[PBE] Hf3Ge2 (P4/mbm), -2% biaxial strain in the (110) plane: calculated band gap Eg = 0.00 eV [expt.: unstrained Hf3Ge2 (P4/mbm): band gap 0 eV (metallic, no gap)]
[PBE] VNbCSi (R3m), cell parameters taken from TaNbCSi: calculated band gap Eg = 0.00 eV
[GW (G0W0@PBE)] CaMgAsI (Pmm2), (001)-plane biaxial strain: +1%: calculated band gap Eg = 2.03 eV
[r²SCAN+rVV10] Sn4ZnS5 (I4/mmm), pressure: 1.5 GPa (remark: doubtful: the gap is so narrow that the bands may be crossed or inverted): calculated band gap Eg = 0.03 eV
[HSE06@PBE] Zr3Sn3N8 (R3): calculated band gap Eg = 2.02 eV
[HSE03] Mg3Zn5O8 (P3m1), P3m1 ordered phase, 12% dissimilar pairs: calculated band gap Eg = 2.61 eV
[LDA] GeSi3O8 (P2/m), cell parameters taken from ZrSi3O8: calculated band gap Eg = 2.85 eV
[GW (G0W0@PBE)] w-AlN, (0001) biaxial strain, ε∥ = +3.6%, ε⊥ = 0: calculated band gap Eg = 4.94 eV [expt.: unstrained AlN (hexagonal, P63mc): band gap 6.3 eV]
[rSCAN] Sr2RuNbO6 (I4/m), -0.5% biaxial strain in the (001) plane: calculated band gap Eg = 0.00 eV
[PBEsol0] Cs2GeCl3I3 (R3m): calculated band gap Eg = 1.77 eV
[WC] Ti2AgCu (P4mm): calculated band gap Eg = 0.00 eV
[HSE06] ScGa3Al2N6 (P3m1): calculated band gap Eg = 3.92 eV
[PBE] Si4Ge3Sn (Pm), (100)-plane biaxial strain: -1.5%: calculated band gap Eg = 0.00 eV
[PBE0] RbIF2 (R-3m): calculated band gap Eg = 4.74 eV
[PBE] osbornite (TiN), under uniaxial strain of -3.6% in the [111] direction: calculated band gap Eg = 0.00 eV [expt.: unstrained TiN (rock-salt (B1), Fm-3m): band gap 0 eV (a metal, no gap)]
[HSE06@PBE] WMoO6 (P21/m), +1.5% biaxial strain in the (001) plane: calculated band gap Eg = 2.94 eV
[PBE] Y2BiO2 (I4/mmm), (001)-plane biaxial strain: +0.75%: calculated band gap Eg = 0.00 eV [expt.: unstrained Y2BiO2 (I4/mmm): band gap 0 eV (a metal, no gap)]
[PBE] Li2FeP2Te6 (P312): calculated band gap Eg = 0.00 eV
[HSE06@PBE] ZnPdO2 (Pmna): calculated band gap Eg = 2.68 eV
[PBEsol] rutile MnF2: calculated band gap Eg = 2.06 eV [expt.: band gap 9.0 eV (rutile)]
[LDA] W6ZnSiSe6 (P-6), +2.25% uniaxial strain along [0001]: calculated band gap Eg = 0.00 eV
[HSE06@PBE] Cs2LuAgI6 (Fm-3m): calculated band gap Eg = 3.18 eV
[RPBE] L10 MnPt, (001) biaxial strain, ε∥ = +3%, ε⊥ = 0: calculated band gap Eg = 0.00 eV [expt.: unstrained MnPt (P4/mmm): band gap 0 eV (metallic, no gap)]
[MS2] Zn2SSe (P3m1), (0001)-plane biaxial strain: -3%: calculated band gap Eg = 1.68 eV